First-principles data

Compound & Space group & Method & Remark & Formation energy per atom [eV atom⁻¹] & experiment \\
\hline
orthorhombic LuScMn2Ru2Si4 & C222, orthorhombic & r2SCAN meta-GGA & - & -0.8 & - \\
Hf2CBi & P63/mmc & SevenNet-0 (machine-learned potential) & - & -0.7 & - \\
MnCoFe2Pt4Pd2Ni2 & Pm & OFR2 & doubtful: it includes the strain energy of another functional's geometry & -0.1 & - \\
tetragonal Ta3VW4 & P4/mmm, tetragonal & DFT (PBEsol) & - & -0.1 & - \\
tetragonal TiRuAgAl & I-4m2, tetragonal & AM05 & doubtful: it includes the strain energy of another functional's geometry & -0.3 & - \\
hexagonal ScCo2 & P63/mmc, hexagonal & SevenNet-l3i5 (machine-learned potential) & - & -0.4 & ScCo2 (Fd-3m): formation enthalpy = -97.5 kJ/mol (give or take 0.022, by direct synthesis calorimetry) \\
NbSn & Cmcm & HSE06 hybrid DFT & doubtful: it includes the strain energy of another functional's geometry & -0.1 & - \\
hexagonal IrRhZn4Si2 & P-6m2, hexagonal & DFT-LDA & doubtful: it includes the strain energy of another functional's geometry & -0.4 & - \\
monoclinic LaPtGe3 & P2/m, monoclinic & rev-vdW-DF2 & doubtful: it includes the strain energy of another functional's geometry & -0.7 & - \\
rhombohedral RuCo2Ni & R3m, rhombohedral & PET-OMat-S (machine-learned potential) & - & 0.1 & - \\
tetragonal Ba2Pb2Hf3ZrO12 & P-4m2, tetragonal & DFT (PBEsol) & - & -3.0 & - \\
tetragonal MoPt3 & I4/mmm, tetragonal & mBEEF & doubtful: it includes the strain energy of another functional's geometry & -0.3 & - \\
Hf4SiGe3 & Pm-3m & r2SCAN meta-GGA & - & -0.7 & - \\
cubic Li3TaO4 (trilithium tantalate) & I-43m, cubic & r2SCAN meta-GGA & - & -2.7 & - \\
tetragonal Zr4NbC4 & I4/m, tetragonal & PET-OMat-S (machine-learned potential) & - & -0.8 & - \\
Zr3MnAl3Si2 & P-62m & r2SCAN meta-GGA & - & -0.6 & - \\
tetragonal HfZrTi6Mn4 & I4/mmm, tetragonal & AM05 & - & -0.2 & - \\
trigonal Li14MnCuO9 & P3, trigonal & DFT (PBEsol) & - & -1.7 & - \\
TiMo8 & I4/mmm & r2SCAN+SOC & - & -0.1 & - \\
hexagonal Hf6CuTe2 & P-62m, hexagonal & vdW-DF2 & doubtful: it includes the strain energy of another functional's geometry & -0.1 & - \\
orthorhombic HfRhAl & Pnma, orthorhombic & vdW-DF3-opt1 & doubtful: it includes the strain energy of another functional's geometry & -0.9 & - \\
tetragonal TaV5W4 & P4/mmm, tetragonal & PET-MAD-S 1.6 (machine-learned potential) & - & -0.1 & - \\
tetragonal gadolinium molybdate & - & HSE06 hybrid DFT & doubtful: it includes the strain energy of another functional's geometry & -2.5 & - \\
MnP-type vanadium(II) sulfide & - & TM & doubtful: it includes the strain energy of another functional's geometry & -1.0 & VS (phase not stated): formation enthalpy = -188 kJ/mol, or -0.974 eV/atom (298 K) \\